Simulation summary

[TM] I4In2Sr in C2/m, at 1 GPa: volume per atom = 38.5 Å³/atom
[SevenNet-0 (machine-learned potential)] Al2Ni in P2_1/m: volume per atom = 13.4 Å³/atom
[SevenNet-0+D3(BJ) (machine-learned potential)] BeZn3Te4 in P-43m: volume per atom = 26.5 Å³/atom
[DFT (r2SCAN)] PBiO5 in C2/c: volume per atom = 13.7 Å³/atom
[r2SCAN+rVV10] MoNb2Ni3Ti6 in Cmmm: volume per atom = 14.9 Å³/atom
[DFT (PBEsol)] Ti2ZnGa5 in Cmmm: volume per atom = 15.2 Å³/atom
[MACE-MPA-0 (machine-learned potential)] Hf3InSc5 in Imm2: volume per atom = 22.9 Å³/atom
[AM05] BaCaIP in R3m: volume per atom = 33.8 Å³/atom
[DFT (r2SCAN)] PtCu in Pm-3m: volume per atom = 13.4 Å³/atom
[DFT (r2SCAN)] beta-niobium hemicarbide: volume per atom = 14.0 Å³/atom
[optB86b-vdW] NiCuTe in F-43m, -1% biaxial strain in the (001) plane: volume per atom = 16.6 Å³/atom
[optB88-vdW] Ag2LiNbS3Se in Cm: volume per atom = 28.0 Å³/atom
[DFT (LDA)] BrCdCl2Rb in P4/mmm: volume per atom = 28.4 Å³/atom
[DFT (PBEsol)] D022 Pd3V: volume per atom = 14.0 Å³/atom; vs lab value: volume = 14.34 Å³/atom (diffraction)
[Tersoff (force field)] 10H-carborundum in P3m1, ε_[0001] = -0.5%, uniaxial: volume per atom = 10.3 Å³/atom; vs lab value: unstrained SiC (P3m1): volume = 10.34 Å³/atom (diffraction)
[DFT (PBEsol)] Cu4Ti3 in I4/mmm, (001) plane strained biaxially by +2%: volume per atom = 13.7 Å³/atom; vs lab value: unstrained Cu4Ti3 (I4/mmm): volume = 13.86 Å³/atom (diffraction)